Hf3ZrO8 [Pmm2]; DFT (r2SCAN); volume 11 Å³/atom
GeSi2C3 [I-4m2], at the lattice parameters of PbSi2C3; PET-OMat-S (machine-learned potential); shear modulus (Hill average) 133.5 GPa; Young's modulus (Hill average) 274.0 GPa; elastic constant C11 293.8 GPa; elastic constant C12 -20.99 GPa; elastic constant C13 18.32 GPa; elastic constant C33 248.7 GPa
NiAlF5 [C2/m], biaxially strained by -1.6% in the (001) plane; DFT-PBEsol; calculated band gap 1.0 eV
Sn5C3 [P-43m]; PET-OMat-S (machine-learned potential); bulk modulus 78 GPa
ZnSb2 [Pa-3]; DFT-PBE; volume 26 Å³/atom
Cd3S2Se [P3m1], -3% biaxial (0001) strain at constant perpendicular cell length; PBE+SOC; calculated band gap 0.6 eV
Cd4GeS6 [Cc]; r2SCAN+rVV10; calculated band gap 1.9 eV; vs expt.: band gap = 2.52 eV
AlB3N4 [Imm2]; GFN1-xTB (tight binding) (remark: doubtful: it relaxed to a cell whose proportions differ from the given one's by over 8%); mean electron effective mass 1.22 m_e
monoclinic GeP; rVV10; bulk modulus 38 GPa
AlN [F-43m], biaxially strained by +1% in the (111) plane; DFT-PBEsol; lattice constant a 4.401 Å; density 3.193 g/cm³; mean distance to the nearest neighbour 1.898 Å; shortest distance from N to its first shell of neighbours 1.898 Å; longest distance from N to its first shell of neighbours 1.909 Å; strain normal to the (111) plane -0.365 %; vs expt.: unstrained AlN (wurtzite, P63mc): density = 3230 kg/m³ (300 K); unstrained AlN (zincblende, F-43m): a = 4.373 Å
Ho3Mn4Au4 [Fmm2]; DFT-PBE; formation energy -0.2 eV/atom
4H-SiC [P63mc], biaxially strained by -1.5% in the (0001) plane; PET-OMAD-S+D3(BJ) (machine-learned potential); energy relative to the unstrained cell 8.686 meV/atom; mean in-plane stress, positive in tension -9.325 GPa
MnFe5Ni6 [P4/mmm], biaxially strained by -1% in the (001) plane; DFT-PBEsol; strain normal to the (001) plane 0.941 %
TaNb3S4Se4 [P3m1]; rev-vdW-DF2 (remark: doubtful); density of states within about 0.4 eV of the Fermi level 0.692 states/eV per atom
Hf2Sn2TeS3Se4, 2D slab, biaxial strain ε_∥ = +2%; DFT-PBEsol; ionization energy 6.0 eV
BaTiTe3 [P63/mmc], -2% biaxial strain in the (0001) plane; DFT-PBE; density of states within about 0.2 eV of the Fermi level 0.460 states/eV per atom; energy relative to the unstrained cell 5.840 meV/atom; mean in-plane stress, positive in tension -1.456 GPa
ordered Sn1.5Si1.5N4 [R3]; DFT-PBEsol; formation energy -0.3 eV/atom
TiVSe2Te2, 2D slab; DFT-PBEsol; density of states within about 0.2 eV of the Fermi level 0.572 states/eV per atom; spin polarisation near the Fermi level 37.19 %; largest spin moment on one atom 1.143 μB
rock-salt RbBr, biaxially strained by +1.5% in the (110) plane; DFT (LDA); volume 38 Å³/atom; vs expt.: unstrained RbBr (Fm-3m): volume = 40.65 Å³/atom (diffraction)
Ba2ZrMnO6 [P4/mmm]; DFT-PBEsol; largest spin moment on one atom 2.888 μB
Ga5Al3P4As4 [R3m]; PBEsol+D3(BJ) (remark: doubtful: it includes the strain energy of another functional's geometry); formation energy -0.4 eV/atom
hexagonal close-packed Ir; MACE-MPA-0 (machine-learned potential) (remark: without LO-TO splitting); highest zone-center phonon frequency 178 cm-1
In2Ga3P3As2 [Cm]; DFT-PBE; hole mass (harmonic mean over directions) 0.089 m_e; shear modulus (Hill average) 37.53 GPa; Young's modulus (Hill average) 93.66 GPa; Poisson's ratio (Hill average) 0.248; Vickers hardness (empirical estimate) 5.667 GPa
orthorhombic IrSi, at 7.5 GPa; MACE-MPA-0 (machine-learned potential); volume 14 Å³/atom; vs expt.: IrSi (Pnma) at ambient pressure: volume = 13.99 Å³/atom (diffraction)
rutile RhO2, uniaxial ε_[110] = +2.25%, ε_⊥ = 0; PET-OMat-S (machine-learned potential); energy relative to the unstrained cell 6.431 meV/atom; uniaxial stress, positive in tension 8.377 GPa
Sc3InAlN5 [Cm], at the lattice parameters of Sc3GaAlN5; DFT-PBEsol; static dielectric constant 34
RbLaAsCl [R3m]; DFT-PBE; calculated smallest direct gap 1.869 eV
CsAlF4 [I-4m2]; DFT-PBEsol; density 3.409 g/cm³
NaSrP [P-62m]; DFT-PBEsol; lowest optical phonon at the zone centre (negative if imaginary) 92.01 cm⁻¹
RhCu3 [Cmmm]; PET-OMAD-S (machine-learned potential) (remark: without LO-TO splitting); highest zone-center phonon frequency 274 cm-1
wurtzite CdS [P63mc]; DFT (LDA); shear modulus (Hill average) 17.98 GPa; Young's modulus (Hill average) 49.33 GPa; elastic constant C11 88.93 GPa; elastic constant C12 54.46 GPa; elastic constant C13 47.39 GPa; vs expt.: shear modulus = 15 GPa (hexagonal, polycrystal, 293 K), Young's modulus = 42 GPa, C11 = 90.7 GPa, C12 = 58.1 GPa (hexagonal, single crystal, constant electric field), C13 = 51 GPa
In3GaTeSe3 [P3m1]; PET-OMat-S+D3(BJ) (machine-learned potential); lowest optical phonon at the zone centre (negative if imaginary) 17.62 cm⁻¹